Computed values

Q: What does GGA-PBEsol give for UCo2Ge2 (I4/mmm) (biaxially strained by +0.8% in the (001) plane)?
A: The lattice parameter a is 3.998 angstrom, the lattice parameter c is 9.518 angstrom, the theoretical density is 10.94 g/cc, the mean distance to the closest neighbouring atom is 2.462 angstrom, the shortest Ge–neighbor distance in the first coordination shell is 2.307 angstrom and the largest Ge–ligand distance in the first coordination shell is 2.454 angstrom.
When unstrained UCo2Ge2 (LT, ThCr2Si2 type, I4/mmm) is measured, a = 4.01, c = 9.878 Å.

Task: estimate the r²SCAN result for FeNi5Pt (Imm2).
Answer: net magnetization 1.0 μB per atom

Q: What does r²SCAN give for LuCr4Cu3O12 (Im-3) (remark: doubtful)?
A: The net magnetization is 0.3 μB per atom.

Q: What does r²SCAN+D3(BJ) give for C4H5N3O5 (P-1) (pressurized to 1 GPa)?
A: The V/N is 9 Å3/atom.
In experiments on C4H5N3O5 (P-1) at ambient pressure, the volume is 9.84 Å³/atom (170 K, diffraction).

Q: What does PET-OMat-S (machine-learned potential) give for MgAg2ZrSe4 (I-4)?
A: The Hill-averaged shear modulus GH is 10.15 GPa, the modulus of elasticity (Hill average) is 28.33 GPa, the elastic stiffness constant C11 is 53.83 GPa, the elastic stiffness constant C12 is 40.10 GPa, the elastic stiffness constant C13 is 40.87 GPa and the elastic stiffness constant C33 is 54.98 GPa.

Task: estimate the HSE result for K2CuAuCl6 (I4/mmm).
Answer: calculated band gap 1.2 eV

Q: What does HSE12 give for Ca4Bi2O (I4/mmm) (+1% strain applied along the [100] axis)?
A: The calculated band gap is 1.7 eV.

Task: estimate the PBEsol0 result for BaNiTe2O8 (R-3) (parallel (FM) spin order).
Answer: highest spin moment of any atom 1.679 Bohr magnetons